BaNa2S2 in P-3m1, No. 164 was studied in DFT-PBE, where its bulk elastic modulus equals 34 GPa. Measurements on TaGe2 (CrSi2 type, P6222) find a density of 11.28 g/cm³ (pycnometric). tantalum digermanide in Pnma, No. 62 was studied in DFT-PBE, where its crystallographic density Dx equals 10.50 g/cm³, its mean nearest-neighbour (NN) spacing equals 2.653 Å, its lattice constant a equals 6.547 Å, its b equals 3.501 Å, its unit-cell edge length c equals 9.006 Å and its ⟨d⟩ from the Ta site to its 9 NNs equals 2.766 Å. Within DFT-PBEsol, AgCoAl in I4mm, No. 107 (biaxial ε∥ = +1.5%, (001) plane) is found to have a mean atomic volume of 13.5 Å^3/atom. Within r2SCAN+D3(BJ), Hf2ZrS5Se in P3m1, No. 156 (biaxial ε∥ = -1.5%, (0001) plane) is found to have a me* of 0.62 mₑ. Within EAM (force field), CoPtNi2 in C2/m (remark: without LO-TO splitting) is found to have a highest Γ-point phonon frequency of 294 cm^-1. CoBC in P-6m2 (at 1.5 GPa) was studied in WC, where its magnetic moment per atom equals 0.53 μB/atom. In the lab, AgLi (Pm-3m) shows a volume of 15.90 Å³/atom (diffraction). Within PBE+D3(BJ), CsCl-type AgLi is found to have a mean atomic volume of 14.7 Å^3/atom. Within GFN1-xTB (tight binding), V2CN in P4/mmm, No. 123 (biaxial ε∥ = -2.4%, (110) plane) is found to have a minimum optical phonon frequency ω_min at the Γ point (imaginary modes negative) of 123.5 cm^-1. When GeTe (R3m) is measured, the bulk modulus is 49.9 GPa. α-germanium telluride in R3m, No. 160 was studied in WC, where its bulk elastic modulus equals 55 GPa. Within DFT (r2SCAN), Ge2SeTe in Cm (+1.5% uniaxial strain along [010], other dimensions held) is found to have a strain energy of 1.556 meV atom⁻¹ and a uniaxial stress (tension positive) of 1.365 GPa. Within DFT-PBEsol, MgLaLuO4 in I4mm, No. 107 (at 12 GPa) is found to have a me* of 0.51 mₑ. Within GFN1-xTB (tight binding), Al2AsP in P3m1, No. 156 (biaxial ε∥ = +3%, (10-10) plane) is found to have a mean atomic volume of 22.3 Å^3/atom. Ge2InSbTe5 in P3m1 (+3% uniaxial strain along [1-100]) was studied in rev-vdW-DF2, where its strain energy equals 3.839 meV atom⁻¹ and its uniaxial stress (tension positive) equals 1.401 GPa. Within PBE+D3(BJ), InBi3Te3 in R3m, No. 160 ((0001) plane strained biaxially by +3%, remaining dimensions unchanged) is found to have a mean nearest-neighbour (NN) spacing of 3.100 Å, a shortest In nearest-neighbour distance of 2.971 Å and a distance from In to its farthest first-shell neighbor of 3.407 Å. Hf2SiN4 in I-42d, No. 122 was studied in PET-MAD-S 1.6 (machine-learned potential) (remark: without LO-TO splitting), where its highest Γ-point phonon frequency equals 851 cm^-1. GaAlAsBi in I2_12_12_1, No. 24 ((001) plane strained biaxially by +2%, remaining dimensions unchanged) was studied in DFT (r2SCAN), where its strain energy equals 8.065 meV atom⁻¹ and its average in-plane stress (σxx + σyy)/2 (tensile > 0) equals 2.304 GPa.